Computed values

[Vashishta (force field)] 3C-SiC in F-43m, -1% uniaxial strain along [110]: cell volume per atom = 10.3 Å^3/atom; vs lab value: unstrained SiC (F-43m): volume 10.35 Å³/atom (diffraction)
[r2SCAN] WTiC in I-4m2: frequency of the lowest Γ-point optical mode (negative values denote imaginary frequencies) = 115.0 cm^-1
[GW (G₀W₀@PBE)] fluorite CdF2 in Fm-3m, at 9 GPa: computed minimum direct energy gap = 6.451 eV; vs lab value: CdF2 (Fm-3m) at ambient pressure: smallest direct gap 8.7 eV
[WC] hexagonal ZrWAlC in P63mc: cell volume per atom = 14.8 Å^3/atom
[GW (G₀W₀@PBE)] hexagonal Li3P in P63/mmc: computed band gap = 1.46 eV
[rev-vdW-DF2] C in R-3m, -2% biaxial strain in the (0001) plane: lattice parameter along the a axis = 2.416 Å, c lattice constant = 20.32 Å, mass density = 2.331 g/cm³, average nearest-neighbor distance ⟨dNN⟩ = 1.395 Å, shortest C–X distance (X in the first shell) = 1.395 Å, longest center-to-vertex distance in the C coordination polyhedron = 1.395 Å; vs lab value: unstrained C (phase not stated): density 3.5 g/cm³ (293 K, higher of two allotrope values)
[PBEsol] trigonal Ti2CuAl in P3m1 (remark: without LO-TO splitting): maximum zone-center phonon frequency (no LO-TO splitting) = 323 cm^-1
[LDA] cubic NbW in Pm-3m, 1 + 1 superlattice: average DOS within approximately ±0.4 eV of the Fermi level = 0.594 states/eV per atom, unscreened plasma energy averaged over polarisation directions = 8.542 eV, orientation-averaged ρλ product = 6.522 10⁻¹⁶ Ω m²
[PET-OMAD-S (machine-learned potential)] hcp Hf in P63/mmc, +1.5% shear strain between [0001] and [11-20] (remark: without LO-TO splitting): maximum zone-center phonon frequency (no LO-TO splitting) = 116 cm^-1
[PBEsol on HSE06 bands with spin–orbit coupling] rhombohedral ordered In0.5Ga0.5N in R-3m: hole mobility perpendicular to the c axis at 300 K = 58.53 cm2/V·s, out-of-plane (c-axis) hole mobility at 300 K = 111.2 cm2/V·s, 300 K average hole mobility in the plane of the applied strain = 58.53 cm2/V·s, out-of-plane hole mobility at 300 K (normal to the strain plane) = 111.2 cm2/V·s
[PBE] Nb in Im-3m: cell volume per atom = 18.1 Å^3/atom; vs lab value: volume 18.56 Å³/atom (diffraction)
[PBEsol] trigonal PdAgSn2 in P-3m1: θD^el = 198.4 K